| Formula | Space group | System | Functional | Remark | Result | measured |
|---|---|---|---|---|---|---|
| Li2Nb2Se3S | P3m1 | - | LDA | - | directionally averaged hole effective mass (harmonic mean) 0.626 mₑ; Voigt–Reuss–Hill shear modulus 57.12 GPa; aggregate Young's modulus Y (VRH) 138.9 GPa; elastic stiffness constant C11 182.1 GPa; elastic stiffness constant C12 47.60 GPa | - |
| TiWN₂ | P6̄m2 | - | LDA | doubtful: it includes the strain energy of another functional's geometry | formation energy from the elements -1.43 eV atom⁻¹ | - |
| MgHg₂Cd₃S₃Te₃ | P31m | - | HSE06 | - | atomic volume 29.9 Å^3/atom | - |
| RbMgSbCl₆ | P312 | - | PET-OMAD-S (machine-learned potential) | - | frequency of the lowest Γ-point optical mode (negative values denote imaginary frequencies) 25.89 cm⁻¹ | - |
| Cd₄MgZnSe₅Te | Cm | - | PBEsol | - | directionally averaged hole effective mass (harmonic mean) 0.242 mₑ; Voigt–Reuss–Hill shear modulus 15.67 GPa; aggregate Young's modulus Y (VRH) 42.58 GPa; highest Γ-point phonon frequency of the simulation cell 289.7 cm⁻¹; mixing energy relative to Cd₄Zn₂Se₅Te and Cd₄Mg₂Se₅Te in the Cm structure 9.824 meV per atom; Hill-averaged Poisson ratio 0.358 | - |
| VRh₃ | Pm3̄m | +1.2% uniaxial deformation along [001] | LDA | - | atomic volume 13.1 Å^3/atom | unstrained VRh3 (Pm-3m): volume 13.55 Å³/atom (diffraction) |
| K2ZnCdSTe2 | Cm | - | PBEsol+D3(BJ) | - | atomic volume 28.5 Å^3/atom | - |
| CoCuPd₈ | Cmmm | pressure: 3 GPa | r2SCAN | - | longest Pd–neighbour distance in the first coordination sphere 2.775 Å; ΔV/V0 -1.579 % | - |
| MgZnPbSnS₄ | P2/m | - | CHGNet 0.3.0 (machine-learned potential) | without LO-TO splitting | highest Γ-point phonon frequency 268 cm⁻¹ | - |
| Ba₂ZnF₆ | P3̄m1 | - | HSE06 | - | formation energy from the elements -3.52 eV atom⁻¹ | - |
| TiGe2O6 | P-31m | - | r2SCAN | - | static εr 34.8 | - |
| Ca₂Os₂Ge₂C | C2/m | sheared by +1.2% between the [010] and [001] axes | r2SCAN | - | N(E) within ~0.2 eV of EF 0.323 states/eV per atom; strain energy per atom 0.445 meV per atom; shearing stress (τ) 0.655 GPa | - |
| MnRuNiAl | F4̄3m | - | r2SCAN | - | θD from elastic constants 515.9 K | - |
| Ba₂Te₂SeS₃ | Fmm2 | - | HSE06 | - | N(E) within ~0.4 eV of EF 0.089 states/eV per atom; highest Γ-point phonon frequency of the simulation cell 253.5 cm⁻¹ | - |
| Sn4Pb2SiC | I-4 | - | r2SCAN | - | formation energy from the elements 0.40 eV atom⁻¹ | - |
| Mn2CoSn | F-43m | +2.4% uniaxial strain along [111] | MACE-MPA-0 (machine-learned potential) | - | frequency of the lowest Γ-point optical mode (negative values denote imaginary frequencies) 135.3 cm⁻¹ | - |
| hcp Ag | - | - | r2SCAN | - | a-axis lattice constant 2.903 Å; unit-cell edge length c 4.753 Å; calculated density 10.33 g/cm^3; mean nearest-neighbor separation 2.903 Å; mean nearest-neighbour (NN) distance of silver for a coordination number of 12 2.905 Å | a = 2.93, c = 4.79 Å (diffraction); Ag (Fm-3m): density 10.52 g/cm³ (given as specific gravity) |
| Ra₂BaSr₃Se₆ | Cm | - | PET-MAD-S 1.6 (machine-learned potential) | - | formation energy from the elements -2.32 eV atom⁻¹ | - |
| Nb₂W₃Co₄ | P3̄m1 | - | HSE12s | - | N(E) within ~0.2 eV of EF 0.435 states/eV per atom; spin polarisation near the Fermi level 14.59 %; maximum atom-resolved spin moment 2.119 μ_B | - |
| Rb₂PdH₆ | Fm3̄m | +0.8% uniaxial deformation along [110] | PBEsol | - | atomic volume 16.8 Å^3/atom | - |
| B1 InAs | - | (001)-plane biaxial strain: +2% | HSE06 | - | atomic volume 23.6 Å^3/atom | unstrained InAs (F-43m): volume 27.79 Å³/atom (diffraction) |
| Cr₃N₂ | R3̄m | - | PBEsol | - | atomic volume 8.6 Å^3/atom | - |
| orthorhombic BeSiN₂ | Pna2₁ | pressure: 10 GPa | r2SCAN | - | frequency of the lowest Γ-point optical mode (negative values denote imaginary frequencies) 304.4 cm⁻¹; ε∞ (isotropic average) 4.246; isotropically averaged refractive index n(λ → ∞) 2.061 | - |
| Hf2TiAlC4 | Pmmm | - | PBEsol | - | formation energy from the elements -0.50 eV atom⁻¹ | - |
| BC8 Si | - | under uniaxial strain of +2.4% in the [111] direction, other dimensions fixed | GFN1-xTB (tight binding) | - | strain energy per atom 4.167 meV per atom; applied uniaxial stress (σ > 0 for tension) 2.679 GPa | - |
| LiCa₄Ga₃N₆ | Im3̄m | - | r2SCAN | - | directionally averaged hole effective mass (harmonic mean) 0.767 mₑ | - |
| ZrVNi₂Ge₄ | P4mm | at the lattice parameters of ZrTiNi₂Ge₄ | HSE06 | - | magnetic moment per atom 0.35 Bohr magnetons per atom | - |
| Be₄MgSe₄Te | Imm2 | - | HSE06 | - | formation energy from the elements -0.87 eV atom⁻¹ | - |
| VIr₂Rh | P4/mmm | (110)-plane biaxial strain: +1% | PBEsol | - | N(E) within ~0.2 eV of EF 0.553 states/eV per atom; mean Fermi speed 4.779 10⁵ m/s; strain energy per atom 6.051 meV per atom; average in-plane stress (tensile positive) 7.004 GPa | - |
| SrPtAs | I41md | - | PBEsol | - | phonon-limited resistivity along the c axis at 300 K 45.65 uOhm cm; 300 K electron mean free path 5.229 nm | - |
| GaS | C2/m | - | HLE17 | - | calculated lowest direct bandgap 2.508 eV | GaS (hexagonal, P63/mmc): smallest direct gap 3.05 eV |
| LiCuInAlTe₄ | I4̄ | +1% uniaxial deformation along [110] | vdW-DF3-opt2 | - | calculated lowest direct bandgap 1.093 eV | - |